DFT results

When trigonal BaLa2Se3 (P-3m1, No. 164) is calculated with r2SCAN+rVV10, the stiffness matrix element C11 is 102 GPa, the stiffness matrix element C12 is 33.1 GPa, the stiffness matrix element C13 is 49.0 GPa, the stiffness matrix element C33 is 92.2 GPa, the stiffness matrix element C44 is 51.2 GPa and the stiffness matrix element C14 is 23.5 GPa.

When triclinic Mn5Ti(PO4)6 (P1, No. 1) is calculated with r2SCAN+U, the stiffness matrix element C45 is 0.0 GPa, the stiffness matrix element C46 is -10.2 GPa and the stiffness matrix element C56 is -0.2 GPa.

When orthorhombic Nd3Cu4Ge4 (Immm, No. 71) is calculated with r²SCAN, the stiffness matrix element C11 is 187 GPa, the stiffness matrix element C12 is 70.9 GPa, the stiffness matrix element C13 is 54.0 GPa, the stiffness matrix element C22 is 166 GPa, the stiffness matrix element C23 is 41.9 GPa and the stiffness matrix element C33 is 197 GPa.

We ran r2SCAN+U on SrBiMn2O6 (Cm) and found that its stiffness matrix element C46 is 0.6 GPa.

We ran r²SCAN on orthorhombic ScNiRuZn (Pmmm, No. 47) and found that its stiffness matrix element C44 is 76.0 GPa, its stiffness matrix element C55 is 103 GPa and its stiffness matrix element C66 is 71.8 GPa.

When orthorhombic La4CoInSb (Cmcm, No. 63) is calculated with r²SCAN, the stiffness matrix element C11 is 92.1 GPa, the stiffness matrix element C12 is 29.1 GPa, the stiffness matrix element C13 is 35.0 GPa, the stiffness matrix element C22 is 96.1 GPa, the stiffness matrix element C23 is 28.9 GPa and the stiffness matrix element C33 is 91.6 GPa.

We ran r²SCAN on orthorhombic Al4GeS7 (Pmn21, No. 31) and found that its stiffness matrix element C44 is 9.6 GPa, its stiffness matrix element C55 is 7.4 GPa and its stiffness matrix element C66 is 16.8 GPa.

When cubic IrSbTe (P213, No. 198) is calculated with r²SCAN, the stiffness matrix element C11 is 279 GPa, the stiffness matrix element C12 is 60.9 GPa and the stiffness matrix element C44 is 77.1 GPa.

We ran r2SCAN+rVV10 on HgBiSb (P21/m) and found that its stiffness matrix element C44 is 14.0 GPa, its stiffness matrix element C55 is 8.7 GPa, its stiffness matrix element C66 is 4.1 GPa, its stiffness matrix element C15 is -1.2 GPa, its stiffness matrix element C25 is 0.0 GPa and its stiffness matrix element C35 is -9.1 GPa.

When CrReO4 (C2/m) is calculated with r2SCAN+U, the stiffness matrix element C11 is 313 GPa, the stiffness matrix element C12 is 153 GPa, the stiffness matrix element C13 is 246 GPa, the stiffness matrix element C22 is 421 GPa, the stiffness matrix element C23 is 177 GPa and the stiffness matrix element C33 is 367 GPa.

When monoclinic C7H10O6 (P21, No. 4) is calculated with r2SCAN+rVV10, the stiffness matrix element C11 is 17.4 GPa, the stiffness matrix element C12 is 13.6 GPa, the stiffness matrix element C13 is 14.4 GPa, the stiffness matrix element C22 is 28.3 GPa, the stiffness matrix element C23 is 12.4 GPa and the stiffness matrix element C33 is 24.8 GPa.

When C26H28N6 (P-1) is calculated with r2SCAN+rVV10, the stiffness matrix element C45 is 1.3 GPa, the stiffness matrix element C46 is -0.3 GPa and the stiffness matrix element C56 is -0.9 GPa.

We ran r²SCAN on Be3(PO4)2 (C2/c) and found that its stiffness matrix element C11 is 207 GPa, its stiffness matrix element C12 is 80.3 GPa, its stiffness matrix element C13 is 53.8 GPa, its stiffness matrix element C22 is 234 GPa, its stiffness matrix element C23 is 84.1 GPa and its stiffness matrix element C33 is 160 GPa.

When scheelite strontium tungsten oxide is calculated with r²SCAN, the stiffness matrix element C11 is 125 GPa, the stiffness matrix element C12 is 62.6 GPa, the stiffness matrix element C13 is 45.3 GPa, the stiffness matrix element C33 is 109 GPa, the stiffness matrix element C44 is 34.9 GPa and the stiffness matrix element C66 is 46.4 GPa.

When monoclinic La2ZnAl2 (C2/m, No. 12) is calculated with r²SCAN, the stiffness matrix element C44 is 49.8 GPa, the stiffness matrix element C55 is 15.8 GPa, the stiffness matrix element C66 is 34.9 GPa, the stiffness matrix element C15 is -6.0 GPa, the stiffness matrix element C25 is 1.7 GPa and the stiffness matrix element C35 is -0.4 GPa.

We ran r²SCAN on monoclinic Ag2Cr2O7 (disilver dichromate) (C2/m, No. 12) and found that its stiffness matrix element C44 is 29.1 GPa, its stiffness matrix element C55 is 20.0 GPa, its stiffness matrix element C66 is 10.7 GPa, its stiffness matrix element C15 is 1.7 GPa, its stiffness matrix element C25 is 14.8 GPa and its stiffness matrix element C35 is 8.7 GPa.

When monoclinic CuZn5 (Cm, No. 8) is calculated with r²SCAN, the stiffness matrix element C11 is 209 GPa, the stiffness matrix element C12 is 73.0 GPa, the stiffness matrix element C13 is 65.2 GPa, the stiffness matrix element C22 is 164 GPa, the stiffness matrix element C23 is 71.0 GPa and the stiffness matrix element C33 is 185 GPa.

We ran r²SCAN on monoclinic Ca3Ni4Sn2 (C2/m, No. 12) and found that its stiffness matrix element C46 is 9.0 GPa.

When 2H-tungsten(IV) selenide is calculated with r2SCAN+rVV10, the stiffness matrix element C11 is 204 GPa, the stiffness matrix element C12 is 42.6 GPa, the stiffness matrix element C13 is 11.2 GPa, the stiffness matrix element C33 is 49.2 GPa and the stiffness matrix element C44 is 16.2 GPa. Experiment gives WSe2 (2H, P63/mmc) a C33 of 52.1 GPa (few layers, 300 K, Raman spectroscopy with linear chain analysis) and a C44 of 18.6 GPa (few layers, 300 K, Raman spectroscopy with linear chain analysis).

We ran r2SCAN+rVV10 on monoclinic Cd4GeSe6 (Cc, No. 9) and found that its stiffness matrix element C46 is -1.2 GPa.

We ran r²SCAN on monoclinic Li2Sn(OH)6·2H2O (P21/c, No. 14) and found that its stiffness matrix element C46 is -3.2 GPa.

We ran r²SCAN on trigonal Ti4Al2CO (P-3m1, No. 164) and found that its stiffness matrix element C11 is 299 GPa, its stiffness matrix element C12 is 64.7 GPa, its stiffness matrix element C13 is 96.4 GPa, its stiffness matrix element C33 is 281 GPa, its stiffness matrix element C44 is 117 GPa and its stiffness matrix element C14 is 10.5 GPa.

We ran r²SCAN on VPt6Ag (P4/mmm) and found that its stiffness matrix element C11 is 326 GPa, its stiffness matrix element C12 is 199 GPa, its stiffness matrix element C13 is 193 GPa, its stiffness matrix element C33 is 312 GPa, its stiffness matrix element C44 is 97.9 GPa and its stiffness matrix element C66 is 105 GPa.

When orthorhombic Y3Ag4Sn2Si2 (Immm, No. 71) is calculated with r²SCAN, the stiffness matrix element C55 is 46.4 GPa and the stiffness matrix element C66 is 62.5 GPa.